First-principles data

At the HSE06 level, InCu2BSe4 (space group No. 82) shows a calculated band gap of 1.75 eV.
At the r2SCAN level, NpCuGe (space group P63/mmc) shows a net moment of 1.34 μB per atom.
According to r2SCAN, against HSE06's band edges, a substitutional manganese impurity at the silicon site (Mn_Si) in 6H-silicon carbide (space group No. 186) has a defect's donor level, below the conduction-band bottom of 1.40 eV, a depth of Mn's deepest level of 1.40 eV and a defect's acceptor level, above the valence-band top of 1.96 eV.
According to r2SCAN+rVV10, a neutral Zn vacancy in ZnIn2SnAs4 (space group I-42m) has a change of the net moment by a vacancy of 0.00 μB.
At the r2SCAN+U+rVV10 level, perovskite neodymium chromite shows an energy of formation of -3.18 eV per atom.
According to r2SCAN, Ag26MgF27 (space group Fm-3m) has a density of 6.98 g/cm³, an energy above competing phases of 32 meV/atom, a cohesive energy of 3.10 eV/atom and a states at Fermi level of 0.04 per eV per atom.
According to r2SCAN+U, a neutral oxygen vacancy defect (Vac_O) in MnPb2TeO6 (space group No. 12) (O-rich conditions) has a defect formation energy of 2.81 eV.
According to r2SCAN, AuNb6Sb (100) (space group No. 200) has a surface energy of 1.98 J/m².
According to r2SCAN, GaInCu2S4 (space group No. 121) has a volume of 19.8 Å³ per atom.
At the r2SCAN+rVV10 level, δ-ULu6O12 shows an elongation of the equilibrium shape of 1, a flatness of the equilibrium shape of 1.24, a share of the equilibrium shape on its main form of face of 47 %, a mean surface energy of the equilibrium shape of 1.377 J/m², a formation energy of a 5 nm particle of -3.696 eV per atom and a sphericity of the equilibrium shape of 0.88.
According to r2SCAN, Heusler InMnNi2 has an energy of formation of -0.21 eV per atom. In the lab, it shows a formation enthalpy of -97.99 kJ/mol (298 K, direct reaction calorimetry).
At the the study of adsorption in HSE06 (starting from r2SCAN's structures) level, the (110) surface of MgSnP2 (space group I-42d) shows an adsorption energy of CO by HSE06 of -0.56 eV.